Co2RuSi in Fm-3m, constrained to the Co2FeSi lattice | PBEsol | net spin moment: 0.84 μB per atom
FePt2Ni4 in R-3m | PBE | net spin moment: 0.86 μB per atom
CuVOTe in P4/nmm, (001)-plane biaxial strain: -1% | PBE | net spin moment: 0.52 μB per atom
Ba2SmPaO6 in Fm-3m | HSE06 | net spin moment: 0.50 μB per atom
Sb2RuFeO6 in C2/m, under 20 GPa | HSE03 (remark: doubtful) | net spin moment: 0.27 μB per atom
ScLaBiRuO6 in R3 | BLYP | net spin moment: 0.10 μB per atom
NaCr2NbO6 in R3 | r2SCAN | net spin moment: 0.60 μB per atom
β-Cu2P2O7 in C2/m, +0.5% biaxial strain in the (100) plane | PBEsol (remark: not the ground state) | net spin moment: 0.17 μB per atom
RhCo3 in Pm-3m | PBE | net spin moment: 1.50 μB per atom
BiVTe4 in P-6m2 | PBE | net spin moment: 0.15 μB per atom
Na3Eu3GeAs4 in P63mc | PBE+U | net spin moment: 1.94 μB per atom
ScCuCr2S4 in P4/mmm | PBE | net spin moment: 0.00 μB per atom
CsCl-type MnZn, (001)-plane biaxial strain: +1.6% | RPBE | net spin moment: 0.00 μB per atom
CuNi in R-3m, constrained to the PdNi lattice | PBEsol | net spin moment: 0.08 μB per atom
Fe2CoPd in R3m | LDA | net spin moment: 1.83 μB per atom
L10 NiPt in P4/mmm | LDA (VWN) | net spin moment: 0.51 μB per atom [experiment: Ni0.5Pt0.5 (alloy, Fm-3m): saturation moment per atom 0.22 μB (average moment per atom)]
Sc2RuBiO6 in R3 | PBEsol (remark: doubtful: the smearing may have much effect on the result) | net spin moment: 0.10 μB per atom
TiVO4 in P-421m | PBE | net spin moment: 0.17 μB per atom
ordered VWS0.5Se3.5 in P3m1, constrained to the Nb2W2SSe7 lattice | r²SCAN+D3(BJ)-ATM | net spin moment: 0.16 μB per atom
Co6PtMn in P4/mmm | PBEsol (remark: doubtful) | net spin moment: 1.28 μB per atom
NbVO4 in I41md | HSE06 | net spin moment: 0.33 μB per atom
KNiAlF6 in Imma | PBE+U | net spin moment: 0.00 μB per atom
CoAg2Cu in P2/m | r2SCAN | net spin moment: 0.48 μB per atom
SrTi2HfO6 in R32, under 6 GPa | optB88-vdW | net spin moment: 0.13 μB per atom
MnNiTi2O6 in R3 | PBE | net spin moment: 0.30 μB per atom
MnPt3O8 in C2/m, +1.5% biaxial strain in the (001) plane, other dimensions held | PBE | net spin moment: 0.26 μB per atom
CrTiNbN3 in P-3m1 | WC | net spin moment: 0.34 μB per atom
W3ReS8 in P-6m2, at 0.5 GPa | PBE | net spin moment: 0.00 μB per atom
HgInNiO4 in Imma | r2SCAN | net spin moment: 0.14 μB per atom
CrNb3S6 in P6322, (10-10)-plane biaxial strain: +1.5% | r2SCAN | net spin moment: 0.30 μB per atom [experiment: unstrained CrNb3S6 (sqrt3 x sqrt3 Cr-intercalated 2H-NbS2, P6322): saturation moment per atom 0.29 μB (4.2 K, M(H) magnetometry)]
Mg2Cu3O5 in I-4m2 | SCAN | net spin moment: 0.30 μB per atom
Fe3SeO6 in R3 | rSCAN | net spin moment: 0.44 μB per atom